At the LDA level, a carbon atom occupying a nitrogen lattice site in cubic K2NiPbN6O12 (space group Fm-3) (1 in 12) shows a theoretical largest eigenvalue gap in the neighborhood of the Fermi level of 0.660 eV and a theoretical energy gap between occupied and unoccupied states of 0.660 eV.

According to HSE, Ru substituting for Al in Ti2AlC MAX phase (space group P63/mmc) (1 in 8) has a ΔE_sub of 1.6 eV.

At the HSE level, a sulfur atom occupying a nitrogen lattice site in trigonal Sc3SnCN (space group P-3m1) (1 in 6) (remark: doubtful: it includes the strain energy of another functional's geometry) shows a ΔE_sub of 0.6 eV.

According to HSE, a (001)-oriented surface of orthorhombic LaAuS2 (space group Pmma) (11.5 Å film) has a theoretical Eg (direct) of 1.596 eV.

At the HSE level, a (100)-oriented surface of triclinic Mg4In5Ga (space group P-1) (10.2 Å film) shows a vacuum work function of 3.8 eV.

According to GGA-PBEsol, CdHgZn8Se6Te4 (space group C2) has a direction-averaged hole mass mh (harmonic mean) of 0.162 m_0 and an enthalpy of mixing ΔH_mix from the Imm2 end members CdZn4Se3Te2 and HgZn4Se3Te2 of -0.130 meV/atom.

At the PBEsol+DMFT level, tetragonal Sr2CuO2ClI (space group I4mm) shows a theoretical energy band gap of 1.5 eV.

According to HSE12s, a (11-20)-oriented surface of rhombohedral Ti3WRu4 (space group R-3m) (8.6 Å film) has a theoretical energy band gap of 0.0 eV.

At the GGA-PBEsol level, Au2AgZn4 (space group R-3m) (remark: without LO-TO splitting) shows a highest phonon wavenumber at q = 0 (without LO–TO splitting) of 194 1/cm.

According to LDA (VWN), a selenium atom occupying a phosphorus lattice site (site 1 of 3) in trigonal In6N2P3As (space group P3m1) (1 in 9) has a theoretical energy gap between occupied and unoccupied states of 0.000 eV.

At the HSE level, As substituting for Te in CsRbHgTe (space group F-43m) (1 in 8) shows a total magnetic moment per cell of 1 μB.

At the r²SCAN level, orthorhombic Zr2Ti2Fe2As3 (space group Amm2) shows an electronic DOS in a window of about ±0.4 eV centered on the Fermi energy of 0.833 states/eV per atom, a G_VRH of 76.21 GPa, a polycrystalline Young's modulus (Hill) of 199.3 GPa, a Hill-averaged Poisson ratio of 0.308, a vL (polycrystal) of 6.091 km s⁻¹ and a polycrystalline transverse sound velocity of 3.209 km s⁻¹.

According to GGA-PBEsol, Te substituting for Mo (site 1 of 2) in β-MgMoO4 (space group C2/m) (1 in 4) has a theoretical largest eigenvalue gap in the neighborhood of the Fermi level of 2.845 eV and a theoretical energy gap between occupied and unoccupied states of 2.845 eV. Experiment gives undoped MgMoO4 (C2/m) a band gap of 4.97 eV (single crystal, optical absorption edge).

At the GGA-PBEsol level, neutral antisite nickel on the chromium sublattice in tetragonal CrNi9Cu2 (space group P4/mmm) (48-atom cell) (remark: doubtful) shows an electronic DOS in a window of about ±0.4 eV centered on the Fermi energy of 1.428 states/eV per atom, a spin polarization around the Fermi energy of -28.67 %, a total magnetic moment per cell of 15.14 μB and a largest atomic spin magnetic moment of 1.016 μB.

At the r²SCAN level, cubic Na4BrI3 (space group Pm-3m) shows an a of 6.340 Å.

At the rVV10 level, Na substituting for Ta (13-fold site) in Ta2Se (space group P4/nmm) (1 in 16) shows a ΔE_sub of 0.5 eV.

According to r²SCAN, Mn substituting for Ta in TaMoN (space group P4/nmm) (1 in 8) has an electronic DOS in a window of about ±0.4 eV centered on the Fermi energy of 0.281 states/eV per atom, a spin polarization around the Fermi energy of 10.26 %, a total magnetic moment per cell of 4.205 μB and a largest atomic spin magnetic moment of 3.980 μB.

According to GGA-PBEsol, a (010)-cut slab of Pd6AuZn2 (about 11 Å thick ({001} on the underlying tetragonal axes), with Ni for the outermost Pd) has a vacuum work function of 4.8 eV.

At the LDA level, a 2D sheet of orthorhombic InSbTe3 (space group Pnma) (2 layers) shows a conduction band minimum below the vacuum level of 4.7 eV.

According to GGA-PBEsol, a neutral native indium interstitial in tetragonal La4InTe3 (space group I4/mmm) (32-atom cell) has an electronic DOS in a window of about ±0.4 eV centered on the Fermi energy of 0.548 states/eV per atom.

At the PBEsol+DMFT level, Co substituting for Mn in TiMnCu4In2 (space group P4/mmm) (1 in 4) shows a largest long-lived d-shell local moment in the paramagnetic state of 3.595 μB and a largest instantaneous d-shell moment m_inst of 3.715 μB.

At the HSE level, a (100)-oriented surface of tetragonal Nb2VSi2 (space group P4/mbm) (13.0 Å film) (remark: doubtful: it includes the strain energy of another functional's geometry) shows a surface formation energy of 2.8 J/m^2.

According to LDA, a bismuth atom occupying a sulfur lattice site in trigonal Al4TeSe2S (space group P3m1) (1 in 4) (remark: doubtful: the moment doesn't fit the electron count, so bands are partly filled on this k-mesh) has a total magnetic moment per cell of 0.562 μB and a largest atomic spin magnetic moment of 0.226 μB.

According to PET-OMat-S (machine-learned potential), cubic MnFeAs (space group F-43m) has a softest optical mode frequency at q = 0 (negative if unstable) of 217.9 1/cm.